Calculated properties

At the GGA-PBEsol level, Ag2CuNbTe4 (silver copper niobium telluride) (space group P-42m) (remark: without LO-TO splitting) shows a highest zone-center phonon frequency of 248 cm⁻¹.
At the MACE-MPA-0 (machine-learned potential) level, BaZrO3 (barium zirconium oxide) (space group Cmmm) (remark: without LO-TO splitting) shows a highest zone-center phonon frequency of 634 cm⁻¹. In experiments on BaZrO3 (cubic perovskite, Pm-3m), the highest zone-centre phonon is 520 cm⁻¹ (ceramic, IR spectroscopy).
At the GGA-PBEsol level, RuGaGe (space group F-43m) (remark: without LO-TO splitting) shows a highest zone-center phonon frequency of 187 cm⁻¹.
At the GGA-PBEsol level, LiCu2BiS4 (lithium copper bismuth sulfide) (space group I-42m) (+1.5% isotropic strain within the (001) plane) (remark: without LO-TO splitting) shows a highest zone-center phonon frequency of 401 cm⁻¹.
According to PET-MAD-S 1.6 (machine-learned potential), Hf3Sb (space group Pm-3n) (on the lattice of Ti3Sb) (remark: without LO-TO splitting) has a highest zone-center phonon frequency of 231 cm⁻¹.
According to r²SCAN, SrZrN2 (strontium zirconium nitride) (space group P4/nmm) (keeping the SrTiN2 lattice) (remark: without LO-TO splitting) has a highest zone-center phonon frequency of 872 cm⁻¹.
At the GGA-PBEsol level, BaSr3Hg4In4 (space group Pm) (remark: without LO-TO splitting) shows a highest zone-center phonon frequency of 140 cm⁻¹.
At the HSE level, NiAs-type TiSe (remark: without LO-TO splitting) shows a highest zone-center phonon frequency of 279 cm⁻¹.
At the MACE-MPA-0 (machine-learned potential) level, HfTi2Ag2NiAl3 (space group Amm2) (remark: without LO-TO splitting) shows a highest zone-center phonon frequency of 303 cm⁻¹.
According to r²SCAN, ScZrRhCu intermetallic (space group F-43m) (+2.25% isotropic strain within the (001) plane) (remark: without LO-TO splitting) has a highest zone-center phonon frequency of 246 cm⁻¹.
According to GGA-PBEsol, dolomite-type BaB2SnO6 (remark: without LO-TO splitting) has a highest zone-center phonon frequency of 1222 cm⁻¹.
According to GGA-PBEsol, Cd2SSe (space group I41/amd) (-1.5% biaxial strain in the (001) plane) (remark: without LO-TO splitting) has a highest zone-center phonon frequency of 229 cm⁻¹.
According to HSE, Mg2Cd5STe6 (space group R3m) (+2.4% isotropic strain within the (0001) plane) (remark: without LO-TO splitting) has a highest zone-center phonon frequency of 359 cm⁻¹.
At the GGA-PBEsol level, ZrTa2C (space group Cmmm) (+2% biaxial strain in the (001) plane) (remark: without LO-TO splitting) shows a highest zone-center phonon frequency of 745 cm⁻¹.
According to r²SCAN, Ba2MgS2Br2 (space group I4/mmm) (+2% isotropic strain within the (100) plane) (remark: without LO-TO splitting) has a highest zone-center phonon frequency of 390 cm⁻¹.
At the r²SCAN level, Lu4NbV3Si4 (lutetium niobium vanadium silicide) (space group I-42m) (remark: doubtful; without LO-TO splitting) shows a highest zone-center phonon frequency of 363 cm⁻¹.